tetragonal Ag2AuAl [I4/mmm]
functional: r²SCAN
mean Bader charge (Ag): -0.14 e
mean Bader charge (Au): -1.12 e
mean Bader charge (Al): 1.40 e

cubic PdCu2Au [Fm-3m]
functional: r²SCAN
colour CIELAB (L*): 83
colour CIELAB (a*): 0.00
colour CIELAB (b*): 7
colour CIELAB (C*): 7

C13H9BrO [P-1]
functional: r2SCAN+rVV10
distance to the next valence band: 0.00 eV

cubic CsPbBr3 [Pm-3m]
functional: r2SCAN+rVV10
elastic constant (C11): 54.8 GPa
elastic constant (C12): 6.8 GPa
elastic constant (C44): 4.8 GPa
experimental value: C44 2.45 GPa (at 420 K, by inelastic neutron scattering, on a single crystal)

Hf3Zr6O [Cmc21]
functional: r²SCAN
elastic constant (C11): 196 GPa
elastic constant (C12): 76.2 GPa
elastic constant (C13): 67.7 GPa
elastic constant (C22): 197 GPa
elastic constant (C23): 66.7 GPa
elastic constant (C33): 208 GPa

monoclinic Rb2Zn2SnTe4 [C2/m]
functional: r2SCAN+rVV10
electrons per atom (filled shells, Sn 5p): 1.9
electrons per atom (filled shells, Te 5s): 1.8
band centre from the valence band top (filled shells, Te 5s): -11.16 eV
electrons per atom (filled shells, Te 5p): 4.9
band centre from the valence band top (filled shells, Te 5p): -2.48 eV

Ca2Rh5B2Bi [P4/mbm]
functional: r²SCAN
states at Fermi level with spin-orbit coupling: 0.41 per eV per atom

hexagonal CsPuO2(CO3) [P63/mmc]
functional: r²SCAN
mean electron effective mass: 9.90 electron masses

ZnSnAsP [R3m]
functional: r2SCAN shifted to the HSE06 gap
computed onset above band gap: 0.08 eV
onset of direct absorption at 10 per μm: 1.95 eV
direct absorption at 589 nm: 15 per μm
efficiency of an ideal solar cell 0.5 μm thick by direct absorption: 16.2 %

NaCl-type GdSb
functional: r2SCAN+rVV10
computed band gap: 0.00 eV

orthorhombic Pd4Se [Fdd2]
functional: r²SCAN
mean Bader basin volume (Pd): 16.1 Å³
mean Bader basin volume (Se): 15.3 Å³

tetragonal CsKLi2Se2 [P4mm]
functional: r2SCAN+rVV10
electron mass (in the ab plane): 0.35 m_e
electron mass (along c): 0.29 m_e

orthorhombic Y2Ru5B4 [Fmmm]
functional: r²SCAN
permittivity at 633 nm (ε1): 0.33
permittivity at 633 nm (ε2): 12

triclinic Ca2AgTeO6 [P1]
functional: r²SCAN
field gradient Vzz (Ag): -8.41 ×10²¹ V/m²
field gradient's asymmetry (Ag): 0.26
field gradient Vzz (Te): -8.82 ×10²¹ V/m²
field gradient's asymmetry (Te): 0.15

monoclinic Au8Ga2Sn [C2/m]
functional: r²SCAN
states at the Fermi level per eV per atom of its element (Au 5d): 0.11
states at the Fermi level per eV per atom of its element (Ga 4s): 0.14
states at the Fermi level per eV per atom of its element (Ga 4p): 0.43
states at the Fermi level per eV per atom of its element (Sn 5s): 0.16
states at the Fermi level per eV per atom of its element (Sn 5p): 0.46

C3H5N5O6 [P-1]
functional: r2SCAN+rVV10
distance to the next valence band: 0.03 eV